## CdZn2S3 in P3m1, -2.4% uniaxial strain along [1-100]
Stillinger-Weber (force field) results
mean atomic volume: 21.1 Å³/atom

## LaPtSn in P-62m
DFT (PBE) results
unit-cell edge length a: 7.726 Å
lattice constant c: 4.213 Å
mass density: 10.36 g/cc
average distance from each atom to its closest neighbor: 2.972 Å
experimental value: a = 7.626, c = 4.186 Å (Guinier X-ray powder diffraction)

## ZrSi2O6 in C222, at 3 GPa
B3LYP results
theoretical band gap: 7.02 eV

## Fe5B2Si in I4/mcm
DFT (PBEsol) results
theoretical band gap: 0.00 eV
experimental value: band gap 0 eV (metallic, no gap)

## In4SbBi3 in Pmma, Pmma order with 50% unlike pairs
DFT (PBE) results
mass density: 8.157 g/cc
average distance from each atom to its closest neighbor: 3.119 Å
unit-cell edge length a: 7.019 Å
b-axis length: 7.018 Å
lattice constant c: 9.984 Å

## In4AlGaPAs5 in Cm
PBEsol+D3(BJ) results
mean atomic volume: 25.4 Å³/atom

## γ-Ge3N4 in Fd-3m
PBE+D3 results
remark: doubtful
hole eff. mass (directional harmonic avg.): 0.956 m_0

## MgTlH3 in Pm-3m, +3% biaxial strain in the (110) plane
DFT (PBE) results
theoretical lowest direct bandgap: 2.905 eV